Calculated properties

Task: estimate the r2SCAN+SOC result for NbPt2 [Immm] (+2% uniaxial strain along [010]).
Answer: mean atomic volume 15.9 Å³/atom
In the lab, unstrained NbPt2 (Immm) shows a volume of 15.60 Å³/atom (diffraction).